Calculated properties

rev-vdW-DF2 run on Ca2AuMg in P4/mmm finished: formation energy = -0.4 eV/atom
r²SCAN run on TiAuZnSn in Pmmm finished: density of states within about 0.2 eV of the Fermi level = 0.449 states/eV per atom, mean Fermi velocity = 4.805 10⁵ m/s
r²SCAN run on PbZn2Te3 in Imm2 finished: hole mass (harmonic mean over directions) = 0.376 m_e
PET-OMAD-S (machine-learned potential) run on Ga2AsPS6Se2 in P1 finished: bulk modulus = 21 GPa
r²SCAN run on MgAg2SiS4 in I-42m finished: formation energy = -0.8 eV/atom
GGA-PBEsol run on Y3CuAl5 in P-62m finished: volume = 20 Å³/atom
r²SCAN run on CdZnS2 in P-4m2 finished: volume = 22 Å³/atom
rSCAN run on Ba2CuZnAl2 in P-6m2 finished: calculated band gap = 0.0 eV
r²SCAN run on TiAg2Al in Fm-3m (remark: without LO-TO splitting) finished: highest zone-center phonon = 231 cm-1
GGA-PBEsol run on NbOsAs in F-43m, in the unit cell of NbOsSb finished: density of states within about 0.2 eV of the Fermi level = 0.070 states/eV per atom
HSE06+BSE run on Li2TlCl3 in Immm finished: binding energy of the lowest direct exciton = 0.812 eV, energy of the lowest bright exciton = 4.129 eV, refractive index at 589 nm with excitons = 2.055
optB86b-vdW run on Mo3Au2 in I4/mmm, in the unit cell of Ta3Au2 finished: density of states within about 0.2 eV of the Fermi level = 0.755 states/eV per atom
r²SCAN run on YAlO3 in P3m1, under biaxial strain of -2% in the (0001) plane finished: volume = 12 Å³/atom [expt.: unstrained YAlO3 (P63/mmc): volume 12.34 Å³/atom (diffraction)]
GGA-PBEsol run on MgZn3S4 in Amm2 finished: static dielectric constant = 8
HISS+SOC run on LiLa2AuO2S2 in P-4m2 finished: calculated band gap = 2.8 eV
HSEsol run on Au3Ag4 in Immm finished: calculated band gap = 0.0 eV